Calculated properties

crystal, symmetry, case, measured, functional, remark, result
hafnon (HfSiO4), -, -, "formation enthalpy -2050 kJ/mol (powder, 298 K, drop solution calorimetry)", DFT (r2SCAN), -, formation enthalpy -3.53 eV atom⁻¹
tetragonal titanium vanadium arsenide TiVAs, "P4/nmm, tetragonal", "(1 0 0) face, 8.9 Å thin film", -, DFT (LDA), -, vacuum work function 4.11 eV
monoclinic TiMo3S5Se3, "Cm, monoclinic", "As_{Se} (site 2 of 3), 1/6 substitution", -, hybrid DFT (HSE06), -, D(E) averaged from about 0.4 eV below to about 0.4 eV above E_F 0.336 states/eV per atom
triclinic Ge2SbAsF10, "P1, triclinic", -, -, vdW-DF3-opt2, -, formation enthalpy -2.24 eV atom⁻¹
GeO, -, "P substituting for O in a sheet, 1 in 16", -, DFT (r2SCAN), -, calculated maximum bandgap in the neighbourhood of the Fermi energy 2.277 eV; calculated gap between the highest occupied and lowest unoccupied levels 0.000 eV
BaMg5Pt2, Immm, "(010) surface, 4.1 Å film", -, DFT (r2SCAN), -, average distance from each atom to its closest neighbor 2.741 Å; distance between the top and bottom atomic planes of the slab 2.836 Å; minimum nearest-neighbour distance 2.559 Å
trigonal intermetallic TiNi3Zn2, "P-3m1, trigonal", -, -, hybrid DFT (HSE06), doubtful: it includes the strain energy of another functional's geometry, formation enthalpy -0.32 eV atom⁻¹
orthorhombic intermetallic BaAg5Zn2, "Immm, orthorhombic", "(0 1 0) face, 11.4 Å thin film", -, mBEEF, -, vacuum work function 3.65 eV